First-principles data

crystal, symmetry, system, functional, bulk modulus B [GPa], observed
Cd7S2Se2Te3, R3m, -, Stillinger-Weber (force field), 49, -
Ba-Au-Zn compound BaAu5Zn, I-4m2, -, MACE-MPA-0 (machine-learned potential), 82, -
As2 Bi3 La6 Sb1, C2/m, -, PET-MAD-S 1.6 (machine-learned potential), 47, -
Fe-Co-Pd-Ni compound Fe4CoPd2Ni, I4/mmm, -, EAM (force field), 153, -
ScHfP2, R-3m, -, r2SCAN meta-GGA, 126, -
Hf-Ir-Ag compound HfIrAg, Cmcm, in the unit cell of HfIrCu, DFT (PBEsol), 273, -
lithium strontium ruthenium oxide (LiSr2RuO6), I4/m, -, SevenNet-0 (machine-learned potential), 96, -
scandium copper antimonide (ScCu4Sb2), P42/mnm, -, PET-OMat-S (machine-learned potential), 92, -
ordered RbGeP0.5As0.5, P3m1, -, SOGGA11, 30, -
copper manganese oxide (CuMnO2), P-1, -, r2SCAN meta-GGA, 131, "CuMnO2 (monoclinic distorted delafossite, C2/m): bulk modulus = 116 GPa (powder, synchrotron XRD in diamond anvil cell)"
rock-salt NaH, -, -, PET-OMat-S (machine-learned potential), 27, bulk modulus = 19 GPa (NaCl)
Cu1 In3 Rh1 Y3 Zn1, P-62c, -, MACE-MPA-0 (machine-learned potential), 78, -
cobalt vanadium silicide (Co2VSi2), I4/mmm, in the unit cell of Co2ZrSi2, PET-OMat-S (machine-learned potential), 117, -
LaHgGa2Al4, P4/mmm, -, r2SCAN meta-GGA, 76, -
Mn2Cu2N, P4/mmm, -, MACE-MPA-0 (machine-learned potential), 127, -
Ru-Ir compound Ru4Ir5, I4/mmm, -, SevenNet-l3i5 (machine-learned potential), 349, -